Simulation summary

At the r2SCAN level, the magnesium zinc oxide Mg4Zn3O7 (I4/mmm, No. 139) (under biaxial strain of -4.5% in the (001) plane, other dimensions fixed) shows a strain energy per atom of 60.54 meV/atom and an average in-plane normal stress (+ tensile, − compressive) of -25.63 GPa. At the r2SCAN level, PbSiO4 (P2/c, No. 13) shows a polycrystalline shear modulus in the Voigt-Reuss-Hill approximation of 87.42 GPa, a Hill Young's modulus EH of 228.1 GPa, a Poisson's ratio (Voigt–Reuss–Hill average) of 0.304, a polycrystalline longitudinal elastic wave velocity vl of 6.280 km/s, a polycrystalline shear wave velocity of 3.329 km/s and a θD from the mean sound velocity of 505.9 K. According to r2SCAN, the beryllium zinc telluride BeZnTe2 (Pmn2_1, No. 31) (-2.4% strain applied along the [001] axis) has a longest center-to-vertex distance in the Be coordination polyhedron of 2.489 Å and an avg. transverse strain εT of 0.793 %. According to r2SCAN, intermetallic TaNb2W3 (P4/mmm, No. 123) has a calculated energy gap of 0.00 eV. In the lab, SnSe (Fm-3m) shows a volume of 27.27 Å³/atom (diffraction). At the optB88-vdW level, α-SnSe (Pnma, No. 62) shows a mean atomic volume of 28.6 Å³ per atom. At the optPBE-vdW level, Fr2MoAgI6 (Fm-3m) shows a net magnetization of 0.30 μ_B/atom. At the PET-OMAD-S (machine-learned potential) level, intermetallic Pd7In (I4/mmm, No. 139) shows a softest optical mode frequency at q = 0 (negative if unstable) of 100.1 1/cm. At the r2SCAN+rVV10 level, Pb2SiGe2C (P3m1, No. 156) (remark: doubtful: it includes the strain energy of another functional's geometry) shows an enthalpy of mixing ΔH_mix from the P3m1 end members Pb2SiGe3 and Pb2SiC3 of 64.88 meV/atom. According to PBEsol, the yttrium thallium bismuth sulfide YTl2BiS4 (P2/m, No. 10) (remark: doubtful) has a direction-averaged optical dielectric constant of 10.83 and a long-wavelength index of refraction (isotropic average) of 3.291. At the LDA level, Ge3Ga3Sb3Se2S (P31m, No. 157) (remark: doubtful: it relaxed to a cell whose proportions differ from the given one's by over 8%) shows a highest zone-center phonon frequency of the computed cell of 291.2 1/cm. According to MACE-MPA-0 (machine-learned potential), ZnCdSSe (Pmn2_1, No. 31) has a ΔEf of -0.69 eV/atom. According to OFR2, Ba3OTe2 (P-3m1, No. 164) has a conduction-band effective mass of 0.42 m0.